formula & symmetry & case & experimental value & theory & remark & magnetic moment per atom [μB per atom] \\
\hline
MgLa$_2$Co$_2$ & No. 65 & +1.2% uniaxial strain along [001] & - & BEEF-vdW & - & 0.30 \\
Co2Ir3Al4 & Pmmm & spins parallel & - & AM05 & - & 0.41 \\
RhCo5 & C2/m & - & - & DFT (LDA) & - & 1.35 \\
LaFeO$_3$ & No. 74 & - & LaFeO3 (orthorhombic perovskite, Pnma): saturation moment per atom = 0.0088 μB (single crystal, in a saturating field, weak ferromagnetic moment of canted antiferromagnet) & PBEsol+SOC & - & 0.00 \\
CaInVF$_6$ & No. 149 & +2% uniaxial strain along [0001], other dimensions held & - & TASK & - & 0.22 \\
Ta$_2$Mn$_3$Al & No. 123 & -1.2% biaxial strain in the (110) plane & - & LDA+SOC & - & 0.23 \\
CoNi & No. 51 & - & Co0.5Ni0.5 (alloy, Fm-3m): saturation moment per atom = 1.14 μB & PBEsol+SOC & - & 1.18 \\
NaDySSe & No. 160 & - & - & PBEsol+SOC & - & 1.23 \\
Mn$_2$Ga$_2$S$_5$ & No. 194 & on the lattice of Co2Ga2S5 & - & rev-vdW-DF2 & - & 0.84 \\
MgVN$_2$ & No. 166 & spins alternating (10-11) planes & - & DFT-PBEsol & - & 0.00 \\
GdSbO$_4$ & No. 13 & - & - & HSE12s & - & 1.17 \\
Sr$_2$Rh$_4$NiP$_3$ & No. 115 & - & - & DFT-r2SCAN & - & 0.08 \\
CeMgPO & No. 166 & - & - & DFT-PBEsol & - & 0.25 \\
Sr$_2$UCu$_2$S$_5$ & No. 12 & +3% uniaxial strain along [001] & - & DFT-r2SCAN & - & 0.20 \\
CrCo6Sn & P4/mmm & - & - & BLYP+SOC & - & 0.00 \\
Fe$_2$CoPt$_3$ & No. 65 & at 10 GPa & - & DFT-PBEsol & - & 1.43 \\
SeO$_4$ & No. 15 & - & - & rVV10+SOC & not the ground state & 0.40 \\
VSn$_4$S$_8$Se$_2$ & No. 156 & - & - & DFT-r2SCAN & - & 0.07 \\
MnFe$_2$PdPt$_2$ & No. 99 & - & - & PBEsol+SOC & not the ground state & 1.81 \\
ZrTaFe2Ir2Ga2 & P-4m2 & - & - & optB86b-vdW & - & 0.13 \\
Cs$_2$MnF$_5$ & No. 123 & - & - & rSCAN & not the ground state & 0.50 \\
CaV$_2$O$_4$ & No. 227 & - & - & MS1 & - & 0.57 \\
Mn$_6$CAs$_2$ & No. 162 & at 10 GPa & - & optB88-vdW & doubtful & 0.12 \\
CrRu$_5$Si$_4$ & No. 123 & - & - & r²SCAN+SOC & not the ground state & 0.25 \\
PuSi & No. 225 & - & PuSi (Pnma): saturation moment per atom = 0.165 μB (saturation magnetisation) & DFT (LDA) & not the ground state & 2.31 \\
Ti$_2$ZrMoSe$_8$ & No. 10 & - & - & DFT (LDA) & - & 0.00 \\
MnCoGe & No. 107 & - & MnCoGe (TiNiSi type, Pnma): saturation moment per atom = 1.38 μB & DFT-r2SCAN & doubtful: it relaxed to a cell whose proportions differ from the given one's by over 8% & 1.79 \\
YCr$_2$AlO$_6$ & No. 146 & R3 order with 50% unlike pairs & - & DFT-HSE06 & not the ground state & 0.60 \\
IrAsO$_2$F$_6$ & No. 65 & - & - & DFT (LDA) & - & 0.20 \\
CuAl2-type FeSn$_2$ & - & +4.5% shear strain between [100] and [001] & - & DFT-HSE06 & - & 0.77 \\
Co$_5$PdGe$_3$ & No. 38 & - & - & PBEsol+SOC & - & 0.46 \\
WCr$_2$PtC & No. 123 & +1% biaxial strain in the (001) plane & - & r²SCAN+rVV10 & - & 0.00 \\